Na2AgSb (Cmcm): calculated and measured properties

### Volume
| source | value | notes |
|---|---|---|
| PET-MAD-S 1.6 (machine-learned potential) | 26.14 Å³/atom | calculated |
| r2SCAN+rVV10 | 25.68 Å³/atom | calculated |
| PET-OMAD-S+D3(BJ) (machine-learned potential) | 23.59 Å³/atom | calculated |
| DFT (LDA) | 24.01 Å³/atom | calculated |
| DFT-PBEsol | 25.64 Å³/atom | calculated |
| DFT (r2SCAN) | 26.22 Å³/atom | calculated |
| DFT-PBE | 26.85 Å³/atom | calculated |
| expt. | 26.50 Å³/atom | diffraction |